Computed values

* SnSi3Ge6 (space group Cm), +3.38% shear strain between [010] and [100]: DFT (r2SCAN) minimum optical phonon frequency ω_min at the Γ point (imaginary modes negative) 70.08 1/cm
* 10H-zinc(II) sulfide (space group P6₃mc, #186), -2.4% biaxial strain in (0001), no Poisson relaxation: DFT (r2SCAN) (remark: without LO-TO splitting) maximum zone-center phonon frequency (no LO-TO splitting) 361 1/cm [experimental value: unstrained ZnS (F-43m): highest zone-centre phonon 278 cm⁻¹ (at 16 K, by Raman scattering)]
* Sr2PdAgN (space group P4/mmm): hybrid DFT (HSE06) mean atomic volume 22.6 Å^3/atom
* Al₂As₂GaInSb₂ (space group Pm, #6), +1.5% biaxial strain in (010), no Poisson relaxation: hybrid DFT (HSE06) theoretical min. direct gap 0.602 eV, strain energy per atom 5.464 meV per atom, avg. in-plane stress (+ = tension) 2.072 GPa
* AgZn₂Zr₃ (space group P4/mmm, #123): LDA (VWN) average DOS within approximately ±0.2 eV of the Fermi level 0.785 states/eV per atom
* ScNbO4 (space group C2/m): DFT (r2SCAN) B_0 166 GPa
* F₄La₃Te₄Y (space group P2/m, #10): DFT (PBEsol) (remark: doubtful) mean electronic dielectric constant ε_∞ 7.688, n_avg (long-wavelength limit, mean over directions) 2.773
* Mg3Zn2Se5 (space group I-4m2), +2% uniaxial strain along [110]: DFT (PBEsol) minimum optical phonon frequency ω_min at the Γ point (imaginary modes negative) 46.08 1/cm, mean electronic dielectric constant ε_∞ 5.690, n_avg (long-wavelength limit, mean over directions) 2.385